Computed values

Q: What does DFT-PBEsol give for BN (F-43m) (at 8 GPa) (remark: without LO-TO splitting)?
A: The highest Γ-point phonon frequency is 1074 cm^-1.
Experimentally, BN (F-43m) at ambient pressure has a highest zone-centre phonon of 1054 cm⁻¹.

Task: estimate the DFT-PBEsol result for TiTa3Al2C2 (P3m1) (remark: without LO-TO splitting).
Answer: highest Γ-point phonon frequency 687 cm^-1

Task: estimate the PET-OMat-S (machine-learned potential) result for AlB2-type TiB2 (remark: without LO-TO splitting).
Answer: highest Γ-point phonon frequency 884 cm^-1

Task: estimate the PET-MAD-S 1.6 (machine-learned potential) result for ScGaAl2N4 (R3m) (remark: without LO-TO splitting).
Answer: highest Γ-point phonon frequency 791 cm^-1

Task: estimate the DFT-PBEsol result for stannite Cu2ZnGeS4 (remark: without LO-TO splitting).
Answer: highest Γ-point phonon frequency 367 cm^-1

Q: What does DFT (LDA) give for NiCoSi2 (P4/mmm) (remark: without LO-TO splitting)?
A: The highest Γ-point phonon frequency is 403 cm^-1.

Q: What does RPBE give for AuIn2 (Fm-3m) (+3% biaxial strain in the (111) plane, other dimensions held) (remark: without LO-TO splitting)?
A: The highest Γ-point phonon frequency is 99 cm^-1.

Task: estimate the DFT-PBEsol result for CaF2 (Fm-3m) (remark: without LO-TO splitting).
Answer: highest Γ-point phonon frequency 320 cm^-1
In the lab, it shows a highest zone-centre phonon of 323 cm⁻¹ (fluorite, single crystal, 300 K, Raman spectroscopy).

Q: What does GFN1-xTB (tight binding) give for zinc-blende SiGe (remark: without LO-TO splitting)?
A: The highest Γ-point phonon frequency is 332 cm^-1.
As measured, Si0.5Ge0.5 (diamond-type random alloy, Fd-3m) has a highest zone-centre phonon of 490 cm⁻¹ (film, 300 K, Raman scattering).

Q: What does DFT (LDA) give for IrCu (P4/mmm) (remark: without LO-TO splitting)?
A: The highest Γ-point phonon frequency is 268 cm^-1.

Q: What does DFT-PBEsol give for La2O2Se (P-3m1) (+1.5% strain applied along the [0001] axis) (remark: without LO-TO splitting)?
A: The highest Γ-point phonon frequency is 375 cm^-1.

Q: What does DFT-PBEsol give for 2H-SiC (P63mc) (-2.4% uniaxial strain along [0001]) (remark: without LO-TO splitting)?
A: The highest Γ-point phonon frequency is 863 cm^-1.
In experiments on unstrained SiC (3-layer polytype, F-43m), the highest zone-centre phonon is 795 cm⁻¹ (Raman).

Task: estimate the DFT (LDA) result for YAu2 (I4/mmm) (lattice fixed to that of ScAu2) (remark: without LO-TO splitting).
Answer: highest Γ-point phonon frequency 223 cm^-1

Q: What does DFT-PBE give for zinc-blende CdSe (F-43m) (remark: without LO-TO splitting)?
A: The highest Γ-point phonon frequency is 155 cm^-1.
In the lab, it shows a zone-centre TO phonon of 169 cm⁻¹ (zincblende, 300 K).

Q: What does DFT-PBEsol give for GaAl2Sb3 (P3m1) (remark: without LO-TO splitting)?
A: The highest Γ-point phonon frequency is 322 cm^-1.

Q: What does DFT-PBEsol give for KCdBi (P4/nmm) (remark: without LO-TO splitting)?
A: The highest Γ-point phonon frequency is 131 cm^-1.